Compound & Space group & System & Theory & Remark & Result & observed \\
\hline
tungstenite (WS$_2$) & P6$_3$/mmc & - & HSE06@PBE & - & calculated bandgap energy 1.47 eV & band gap = 1.4 eV (bulk, indirect) \\
Cs$_3$YBr$_6$ & Fm-3m & - & DFT-HSE06 & - & calculated bandgap energy 5.14 eV & - \\
MnFeSe$_2$ & P-4m2 & (001) in-plane biaxial strain of -1.2% & DFT (LDA) & doubtful & cell volume per atom 16.9 Å3/atom & - \\
Zr$_2$WMoS$_8$ & P3m1 & at a pressure of 3 GPa & vdW-DF-C09 & doubtful & mean density of states in a window of roughly ±0.4 eV centred on E$_F$ 0.170 states/eV per atom & - \\
Pt2ZnCoO4 & P2/m & - & MACE-MPA-0 (machine-learned potential) & - & lowest zone-centre optic mode frequency (negative when imaginary) 68.60 cm^-1 & - \\
CdO & F-43m & -2% biaxial strain in the (110) plane & MACE-MPA-0 (machine-learned potential) & - & lowest zone-centre optic mode frequency (negative when imaginary) 311.4 cm^-1 & - \\
anatase-type SnO$_2$ & - & cell parameters taken from ZrO$_2$ & DFT-PBEsol & without LO-TO splitting & ω$_{max}$(Γ) 710 cm^-1 & unstrained SnO2 (rutile, P42/mnm): highest zone-centre phonon = 779.2 cm⁻¹ (powder, Raman) \\
Mn$_2$Ag$_3$Ni$_3$ & P-4m2 & - & DFT-PBE & - & net spin moment 1.17 μB per atom & - \\
KLaHf2O6 & P4/mmm & - & DFT-PBEsol & - & cell parameter a 4.064 Å; c-axis lattice parameter 8.221 Å; D$_{calc}$ 7.717 g/cm^3; avg. NN distance r$_{NN}$ 2.197 Å; minimum distance from Hf to its nearest neighbors 2.036 Å; maximum distance from Hf to its first-shell neighbors 2.074 Å & - \\
ZrSiS & P4/nmm & -1% biaxial strain in the (001) plane & DFT-PBE & - & calculated bandgap energy 0.00 eV & unstrained ZrSiS (tetragonal layered, P4/nmm): band gap = 0 eV (metallic, no gap) \\
SrSnS$_3$ & Pnma & [100] axis strained uniaxially by +3% & DFT-PBEsol & - & maximum distance from Sn to its first-shell neighbors 2.625 Å; average Poisson strain -0.923 % & - \\
ordered Sc$_{0.25}$Al$_{0.75}$N & Pm-3m & uniaxial [110] strain of +3%, laterally clamped & GW (G0W0@PBE) & - & calculated bandgap energy 3.28 eV & - \\
Sn2CGe & R3m & - & PET-OMat-S (machine-learned potential) & - & enthalpy of formation 0.64 eV per atom & - \\
Ba2Ti2Co2As4O & I4/mmm & +2.4% biaxial strain in the (001) plane, other dimensions held & DFT-PBE & - & avg. NN distance r$_{NN}$ 2.549 Å; minimum distance from Ti to its nearest neighbors 2.068 Å; maximum distance from Ti to its first-shell neighbors 2.068 Å & - \\
BaSrTiRuO$_6$ & P4mm & (110) in-plane biaxial strain of -0.75% & CHGNet 0.3.0 (machine-learned potential) & - & strain energy 1.163 meV per atom; average in-plane stress (tensile positive) -1.950 GPa & - \\
SnCl$_4$ & P2/c & (001) in-plane biaxial strain of +1.6% & r²SCAN+D3(BJ) & - & cell volume per atom 27.2 Å3/atom & - \\
SbPbS$_2$ & P6$_3$/mmc & - & AM05 & - & mean density of states in a window of roughly ±0.2 eV centred on E$_F$ 0.339 states/eV per atom & - \\
RhMg & Pm-3m & cell parameters taken from RhAl & MACE-MPA-0 (machine-learned potential) & - & longitudinal wave velocity of the polycrystalline aggregate 6.149 km/s; polycrystalline transverse sound velocity 3.175 km/s; θ$_D$ from the mean sound velocity 444.4 K & - \\
GeSb$_2$Se$_4$ & I-4m2 & - & LAK & doubtful: it includes the strain energy of another functional's geometry & enthalpy of formation 0.00 eV per atom & - \\
LuRh$_3$Ni$_3$P$_4$ & P-6m2 & - & DFT-PBE & - & calculated lowest unoccupied minus highest occupied band energy on the Brillouin-zone sampling grid (can exceed the band gap, 0 if smaller than 0.1 eV) 0.00 eV & - \\
Y$_2$ScInN$_4$ & P2/m & - & DFT-PBEsol & - & bulk modulus 180 GPa & - \\
MoN & I4/mmm & - & DFT (LDA) & - & cell volume per atom 11.1 Å3/atom & MoN (P63mc): volume = 10.01 Å³/atom (diffraction) \\
wurtzite ZnS & P6$_3$mc & initially wurtzite & DFT-r2SCAN & - & calculated bandgap energy 2.79 eV & band gap = 3.91 eV (2H, 2 K, gap at Gamma) \\
cubic AlAs & - & uniaxial [001] strain of +2.4%, laterally clamped & DFT-PBE & - & avg. NN distance r$_{NN}$ 2.502 Å; minimum distance from As to its nearest neighbors 2.502 Å; maximum distance from As to its first-shell neighbors 2.502 Å & - \\
MoW3 & Fm-3m & +2% biaxial strain in the (001) plane, other dimensions held & DFT-PBE & - & calculated bandgap energy 0.00 eV & - \\
BaTi2HfO6 & R32 & - & DFT-PBEsol & - & net spin moment 0.14 μB per atom & - \\
Al$_2$BiBr & Cm & - & PBE+D3(BJ) & doubtful: the gap is so narrow that the bands may be inverted & directionally averaged hole effective mass (harmonic mean) 0.413 mₑ & - \\
Ti$_3$Mo$_3$Si$_4$ & Amm2 & cell parameters taken from Ti$_3$Mo$_3$Ga$_4$ & DFT-PBEsol & - & mean density of states in a window of roughly ±0.2 eV centred on E$_F$ 0.783 states/eV per atom & - \\
Sn$_2$VSe$_6$ & - & two-dimensional structure, +3% equibiaxial in-plane strain & DFT-r2SCAN & - & mean density of states in a window of roughly ±0.2 eV centred on E$_F$ 0.421 states/eV per atom; spin polarisation near the Fermi level 70.65 %; highest spin moment of any atom 1.339 μ_B & - \\
SnSi$_2$ & P6/mmm & at a pressure of 3 GPa & DFT-PBEsol & - & D$_{calc}$ 5.231 g/cm^3; avg. NN distance r$_{NN}$ 2.621 Å; minimum nearest-neighbour distance for Sn 3.031 Å & - \\
Zn$_6$GaAl$_3$O$_{12}$ & Cm & - & AM05 & - & calculated bandgap energy 1.70 eV & - \\
LaLuAl2O6 & R32 & - & DFT-PBE & - & cell parameter a 5.338 Å; c-axis lattice parameter 12.96 Å; D$_{calc}$ 7.228 g/cm^3; avg. NN distance r$_{NN}$ 1.991 Å & - \\